When LaRuSi in P4/nmm, No. 129 is calculated with PET-OMat-S (machine-learned potential), the cell volume per atom is 21.7 Å³/atom. In experiments on LaRuSi (P4/nmm), the volume is 20.92 Å³/atom (diffraction).
When ordered Si0.1Ge0.9 in I-4m2, No. 119 is calculated with r2SCAN+rVV10, the cell volume per atom is 22.3 Å³/atom.
When stannite-type Cu2CdSnTe4 is calculated with r2SCAN+SOC (remark: doubtful: it includes the strain energy of another functional's geometry), the ΔHf is -0.27 eV/atom.
We ran HSE06 on La2Rh in R-3m and found that its bulk elastic modulus is 28 GPa.